According to r2SCAN, monoclinic Ag3GaS3 (#14) has a volume of 21 Å3/atom. At the r2SCAN level, orthorhombic Ti2Fe2Zn (#71) shows a volume of 14 Å3/atom. At the r2SCAN level, tetragonal Pr2Pd2In (#127) shows a volume of 24 Å3/atom. According to r2SCAN, rhombohedral Rb3K3ZnF8 (#166) has a volume of 20 Å3/atom. At the r2SCAN level, orthorhombic YMg5Ir2 (#71) shows a volume of 20 Å3/atom. According to r2SCAN+U+rVV10, monoclinic MnFeI6 (#12) has a volume of 36 Å3/atom. At the r2SCAN+rVV10 level, monoclinic Y4GaTe3 (#13) shows a volume of 28 Å3/atom. According to r2SCAN+rVV10, tetragonal K2CuAuI6 (#139) has a volume of 38 Å3/atom. At the r2SCAN level, monoclinic RbCO3 (#15) shows a volume of 15 Å3/atom. Measurements on RbCO3 (P21/c) find a volume of 15.37 Å³/atom (diffraction). According to r2SCAN+U, tetragonal RaYCuFeO5 (#99) has a volume of 13 Å3/atom. According to r2SCAN, hexagonal Zr2Co3Ru (#194) has a volume of 15 Å3/atom. At the r2SCAN+U level, monoclinic Sr2TmWO6 (#12) shows a volume of 14 Å3/atom. At the r2SCAN level, IrAgZn4 (C2/m) shows a volume of 14 Å3/atom. According to r2SCAN, orthorhombic CaLaPt10 (#47) has a volume of 18 Å3/atom. At the r2SCAN level, Li2O2 (P42/mnm) shows a volume of 10 Å3/atom. Measurements on Li2O2 (P63/mmc) find a volume of 8.37 Å³/atom (diffraction). According to r2SCAN, monoclinic ZrPdGe (#11) has a volume of 17 Å3/atom. According to r2SCAN, cubic Cs4(O2)6Cl (#204) has a volume of 23 Å3/atom. At the r2SCAN level, hexagonal CaIr2Al9 (#191) shows a volume of 19 Å3/atom. According to r2SCAN, tetragonal NbW4Cr (#123) has a volume of 16 Å3/atom. According to r2SCAN, tetragonal Co2PdPt9 (#123) has a volume of 15 Å3/atom. According to r2SCAN, orthorhombic Ti3Rh2Pt (#65) has a volume of 15 Å3/atom. At the r2SCAN level, orthorhombic NbFeP2 (#62) shows a volume of 14 Å3/atom. According to r2SCAN, tetragonal ordered Mg0.5Zn0.5Au (#119) has a volume of 16 Å3/atom. At the r2SCAN level, BaIn5 (P6/mmm) shows a volume of 30 Å3/atom. According to r2SCAN, monoclinic Ta2VMo6 (#12) has a volume of 16 Å3/atom. At the r2SCAN level, orthorhombic La3RhO7 (#63) shows a volume of 14 Å3/atom. According to r2SCAN+rVV10, orthorhombic lanthanum ditelluride (#28) has a volume of 32 Å3/atom. Experiment gives LaTe2 (P4/nmm) a volume of 31.74 Å³/atom (diffraction). At the r2SCAN level, SmTbCF2 (P3m1) shows a volume of 15 Å3/atom. At the r2SCAN level, tetragonal Ba8Sc (#139) shows a volume of 60 Å3/atom. According to r2SCAN+rVV10, tetragonal Ag2MgAsSe4 (#82) has a volume of 26 Å3/atom. According to r2SCAN+rVV10, rhombohedral K4NaPa3Se8 (#166) has a volume of 29 Å3/atom. At the r2SCAN level, tetragonal BaCu2BSe4 (#121) shows a volume of 22 Å3/atom.